Computed values

* ZrO2 (P42/nmc), +3% uniaxial strain along [001], other dimensions held: HSE06@PBE computed E_gap 6.17 eV; vs expt.: unstrained ZrO2 (tetragonal, P42/nmc): band gap 5.8 eV
* Ca3BN3 (P4/mmm), +0.75% uniaxial strain along [100]: DFT (LDA) electron effective mass 0.36 m₀
* Ga2TeSe, ultrathin sheet, uniaxially strained in-plane by +2%, normal to a shortest lattice vector: DFT (r2SCAN) average distance from each atom to its closest neighbor 2.507 Å, vertical height h between the lowest and highest atoms 4.816 Å, minimum first-shell distance around Te 2.633 Å, distance from tellurium to the furthest atom in its first coordination sphere 2.645 Å, resulting in-plane strain in the transverse direction -0.408 %
* W6PtAl (#200), (001) in-plane biaxial strain of +1.5%, no out-of-plane cell relaxation: DFT (PBE) DOS within ~0.2 eV of EF 0.450 states/eV per atom, E_strain 14.54 meV atom⁻¹, average in-plane stress (tensile positive) 9.583 GPa
* Mg3SSe2 (P3m1), -1% uniaxial strain along [11-20]: GW (G0W0@PBE) computed direct band gap 3.854 eV
* InAlN2 (#156): HSEsol computed direct band gap 2.054 eV; vs expt.: Al0.5In0.5N (alloy, wurtzite, P63mc): optical gap 2.56 eV (film, sputtered on sapphire, degenerate n-type 10^20-10^21 cm-3, Burstein-Moss shifted)
* PtTl4 (#229): revTPSS (remark: doubtful: it includes the strain energy of another functional's geometry) formation energy from the elements 0.20 eV per atom
* Ti6PtPd (P4/mmm): DFT (r2SCAN) DOS within ~0.2 eV of EF 1.507 states/eV per atom
* NaInW2O8 (#13), P2/c ordered phase, 100% dissimilar pairs: DFT (PBEsol) volume per atom 12.1 A^3/atom; vs expt.: NaInW2O8 (P2/c): volume 12.27 Å³/atom (diffraction)
* NaBaCo2F7 (Imma): PBE+U largest on-site spin moment 2.790 μB
* GeSiN2O (#8), +3% strain applied along the [010] axis: DFT (PBE) volume per atom 13.3 A^3/atom
* AlB5As6 (#187): PBE+D3(BJ) (remark: doubtful) polycrystalline shear modulus in the Voigt-Reuss-Hill approximation 36.04 GPa, polycrystalline Young's modulus (Hill) 89.43 GPa, second-order elastic constant C11 286.2 GPa, second-order elastic constant C12 108.5 GPa, second-order elastic constant C13 -0.86 GPa, second-order elastic constant C33 28.26 GPa